First-principles data

Q: What does r2SCAN meta-GGA give for trigonal Ga3As2Sb (#156)?
A: The polycrystalline shear modulus in the Voigt-Reuss-Hill approximation is 40.36 GPa, the isotropic Young's modulus in the Voigt–Reuss–Hill (VRH) scheme is 100.2 GPa, the elastic tensor component C11 is 123.4 GPa, the elastic tensor component C12 is 39.31 GPa, the elastic tensor component C13 is 30.43 GPa and the elastic tensor component C33 is 135.3 GPa.

Q: What does PET-OMat-S (machine-learned potential) give for orthorhombic yttrium iridium carbide YIrC2 (#38)?
A: The polycrystalline shear modulus in the Voigt-Reuss-Hill approximation is 74.27 GPa, the isotropic Young's modulus in the Voigt–Reuss–Hill (VRH) scheme is 194.5 GPa, the Poisson's ratio (Hill) is 0.309, the aggregate compressional wave velocity VP is 5.376 km/s, the polycrystalline transverse sound velocity is 2.825 km/s and the Debye characteristic temperature from elastic data is 393.9 K.

Q: What does PET-OMat-S (machine-learned potential) give for trigonal tantalum tungsten carbide Ta2WC3 (#164)?
A: The polycrystalline shear modulus in the Voigt-Reuss-Hill approximation is 169.2 GPa, the isotropic Young's modulus in the Voigt–Reuss–Hill (VRH) scheme is 435.3 GPa, the elastic tensor component C11 is 554.1 GPa, the elastic tensor component C12 is 210.9 GPa, the elastic tensor component C13 is 259.2 GPa and the elastic tensor component C33 is 490.2 GPa.

Q: What does SevenNet-l3i5+D3(BJ) (machine-learned potential) give for rhombohedral Zn2HfSiO6 (#146)?
A: The polycrystalline shear modulus in the Voigt-Reuss-Hill approximation is 97.67 GPa, the isotropic Young's modulus in the Voigt–Reuss–Hill (VRH) scheme is 254.9 GPa, the elastic tensor component C11 is 390.3 GPa, the elastic tensor component C12 is 175.4 GPa, the elastic tensor component C13 is 145.5 GPa and the elastic tensor component C33 is 281.6 GPa.

Task: estimate the PET-OMAD-S+D3(BJ) (machine-learned potential) result for trigonal hafnium zirconium tin sulfide Hf2Zr2SnS10 (#164).
Answer: polycrystalline shear modulus in the Voigt-Reuss-Hill approximation 31.44 GPa, isotropic Young's modulus in the Voigt–Reuss–Hill (VRH) scheme 77.48 GPa, elastic tensor component C11 139.1 GPa, elastic tensor component C12 31.33 GPa, elastic tensor component C13 18.94 GPa and elastic tensor component C33 58.37 GPa

Task: estimate the MACE-MPA-0 (machine-learned potential) result for Co6PdGaN2 (P4/mmm).
Answer: polycrystalline shear modulus in the Voigt-Reuss-Hill approximation 73.69 GPa, isotropic Young's modulus in the Voigt–Reuss–Hill (VRH) scheme 199.0 GPa, elastic tensor component C11 327.2 GPa, elastic tensor component C12 158.1 GPa, elastic tensor component C13 170.4 GPa and elastic tensor component C33 347.5 GPa

Task: estimate the DFT (PBEsol) result for ScGaO3 (Pm-3m).
Answer: polycrystalline shear modulus in the Voigt-Reuss-Hill approximation 95.24 GPa, isotropic Young's modulus in the Voigt–Reuss–Hill (VRH) scheme 246.7 GPa, elastic tensor component C11 369.6 GPa, elastic tensor component C12 116.0 GPa and elastic tensor component C44 78.55 GPa

Q: What does SevenNet-0 (machine-learned potential) give for tetragonal W-Ni compound W3Ni2 (#123)?
A: The polycrystalline shear modulus in the Voigt-Reuss-Hill approximation is 40.89 GPa, the isotropic Young's modulus in the Voigt–Reuss–Hill (VRH) scheme is 117.3 GPa, the elastic tensor component C11 is 416.6 GPa, the elastic tensor component C12 is 207.0 GPa, the elastic tensor component C13 is 274.1 GPa and the elastic tensor component C33 is 334.5 GPa.

Q: What does MACE-MPA-0+D3(BJ) (machine-learned potential) give for Al2SeS (P3m1)?
A: The polycrystalline shear modulus in the Voigt-Reuss-Hill approximation is 12.65 GPa, the isotropic Young's modulus in the Voigt–Reuss–Hill (VRH) scheme is 33.00 GPa, the elastic tensor component C11 is 97.50 GPa, the elastic tensor component C12 is 32.49 GPa, the elastic tensor component C13 is 7.78 GPa and the elastic tensor component C33 is 25.12 GPa.

Q: What does DFT (PBEsol) give for trigonal copper indium gallium oxide Cu2InGaO4 (#164)?
A: The polycrystalline shear modulus in the Voigt-Reuss-Hill approximation is 43.62 GPa, the isotropic Young's modulus in the Voigt–Reuss–Hill (VRH) scheme is 119.0 GPa, the elastic tensor component C11 is 188.2 GPa, the elastic tensor component C12 is 86.27 GPa and the elastic tensor component C13 is 110.8 GPa.

Task: estimate the PET-OMAD-S (machine-learned potential) result for orthorhombic Pb3SnS2Se2 (#47).
Answer: polycrystalline shear modulus in the Voigt-Reuss-Hill approximation 24.09 GPa, isotropic Young's modulus in the Voigt–Reuss–Hill (VRH) scheme 62.64 GPa, Poisson's ratio (Hill) 0.300, aggregate compressional wave velocity VP 3.352 km/s, polycrystalline transverse sound velocity 1.791 km/s and Debye characteristic temperature from elastic data 199.5 K

Task: estimate the PET-MAD-S 1.6 (machine-learned potential) result for Ge3S2Se (P-3m1).
Answer: polycrystalline shear modulus in the Voigt-Reuss-Hill approximation 36.15 GPa, isotropic Young's modulus in the Voigt–Reuss–Hill (VRH) scheme 89.55 GPa, elastic tensor component C11 102.8 GPa, elastic tensor component C12 26.34 GPa, elastic tensor component C13 42.24 GPa and elastic tensor component C33 86.71 GPa

Q: What does GFN1-xTB (tight binding) give for RuCo3Si8 (C2/m)?
A: The polycrystalline shear modulus in the Voigt-Reuss-Hill approximation is 32.69 GPa, the isotropic Young's modulus in the Voigt–Reuss–Hill (VRH) scheme is 91.88 GPa, the Poisson's ratio (Hill) is 0.405, the aggregate compressional wave velocity VP is 6.515 km/s, the polycrystalline transverse sound velocity is 2.599 km/s and the Debye characteristic temperature from elastic data is 360.6 K.

Task: estimate the MACE-MPA-0 (machine-learned potential) result for cubic Ba-Sr compound BaSr3 (#225).
Answer: polycrystalline shear modulus in the Voigt-Reuss-Hill approximation 4.36 GPa, isotropic Young's modulus in the Voigt–Reuss–Hill (VRH) scheme 11.57 GPa, elastic tensor component C11 12.06 GPa, elastic tensor component C12 10.61 GPa, elastic tensor component C44 11.32 GPa and Poisson's ratio (Hill) 0.326

Q: What does PET-OMat-S+D3(BJ) (machine-learned potential) give for Al4P3As (P-4m2)?
A: The polycrystalline shear modulus in the Voigt-Reuss-Hill approximation is 44.33 GPa, the isotropic Young's modulus in the Voigt–Reuss–Hill (VRH) scheme is 113.1 GPa, the elastic tensor component C11 is 152.7 GPa, the elastic tensor component C12 is 35.01 GPa, the elastic tensor component C13 is 64.21 GPa and the elastic tensor component C33 is 123.2 GPa.

Task: estimate the MACE-MPA-0 (machine-learned potential) result for monoclinic cadmium indium aluminum oxide Cd2InAl3O8 (#8).
Answer: polycrystalline shear modulus in the Voigt-Reuss-Hill approximation 46.67 GPa and isotropic Young's modulus in the Voigt–Reuss–Hill (VRH) scheme 127.4 GPa

Q: What does PET-OMat-S (machine-learned potential) give for Cu3Au-type NbIr3?
A: The polycrystalline shear modulus in the Voigt-Reuss-Hill approximation is 191.0 GPa, the isotropic Young's modulus in the Voigt–Reuss–Hill (VRH) scheme is 469.9 GPa, the elastic tensor component C11 is 475.1 GPa, the elastic tensor component C12 is 197.9 GPa, the elastic tensor component C44 is 236.7 GPa and the Poisson's ratio (Hill) is 0.230.

Task: estimate the DFT (PBE) result for hexagonal-diamond germanium (#194).
Answer: polycrystalline shear modulus in the Voigt-Reuss-Hill approximation 43.37 GPa, isotropic Young's modulus in the Voigt–Reuss–Hill (VRH) scheme 104.9 GPa, elastic tensor component C11 123.1 GPa, elastic tensor component C12 29.74 GPa, elastic tensor component C13 23.90 GPa and elastic tensor component C33 141.9 GPa
When Ge (Fd-3m) is measured, the Young's modulus is 138 GPa. When Ge (diamond, Fd-3m) is measured, the shear modulus is 56.6 GPa (isotropic polycrystal average).

Task: estimate the SevenNet-0 (machine-learned potential) result for monoclinic Ti3SiS8 (#12).
Answer: polycrystalline shear modulus in the Voigt-Reuss-Hill approximation 38.15 GPa and isotropic Young's modulus in the Voigt–Reuss–Hill (VRH) scheme 93.38 GPa

Q: What does PET-OMAD-S (machine-learned potential) give for zinc-blende GaSb (F-43m)?
A: The polycrystalline shear modulus in the Voigt-Reuss-Hill approximation is 26.07 GPa, the isotropic Young's modulus in the Voigt–Reuss–Hill (VRH) scheme is 66.22 GPa and the energy difference ΔE with respect to the wurtzite phase is -3.36 meV per atom.
Measurements on it find a shear modulus of 34.2 GPa (isotropic average of measured elastic constants) and a Young's modulus of 88 GPa (zincblende, isotropic polycrystal average).

Q: What does SevenNet-0 (machine-learned potential) give for monoclinic hafnium vanadium niobium nitride HfVNb2N4 (#10)?
A: The polycrystalline shear modulus in the Voigt-Reuss-Hill approximation is 64.77 GPa and the isotropic Young's modulus in the Voigt–Reuss–Hill (VRH) scheme is 180.8 GPa.

Q: What does MACE-MPA-0 (machine-learned potential) give for trigonal copper zinc tin oxide Cu2ZnSnO4 (#164)?
A: The polycrystalline shear modulus in the Voigt-Reuss-Hill approximation is 30.50 GPa, the isotropic Young's modulus in the Voigt–Reuss–Hill (VRH) scheme is 83.99 GPa, the elastic tensor component C11 is 141.7 GPa, the elastic tensor component C12 is 73.71 GPa, the elastic tensor component C13 is 91.03 GPa and the elastic tensor component C33 is 293.9 GPa.

Task: estimate the SevenNet-0 (machine-learned potential) result for hexagonal tantalum niobium nitride TaNbN2 (#189).
Answer: polycrystalline shear modulus in the Voigt-Reuss-Hill approximation 151.8 GPa, isotropic Young's modulus in the Voigt–Reuss–Hill (VRH) scheme 394.4 GPa, elastic tensor component C11 476.3 GPa, elastic tensor component C12 216.1 GPa, elastic tensor component C13 214.0 GPa and elastic tensor component C33 758.4 GPa

Task: estimate the DFT (PBE) result for HgZn3S2Se2 (P3m1).
Answer: polycrystalline shear modulus in the Voigt-Reuss-Hill approximation 23.75 GPa, isotropic Young's modulus in the Voigt–Reuss–Hill (VRH) scheme 62.45 GPa, elastic tensor component C11 86.12 GPa, elastic tensor component C12 40.29 GPa, elastic tensor component C13 35.69 GPa and elastic tensor component C33 113.0 GPa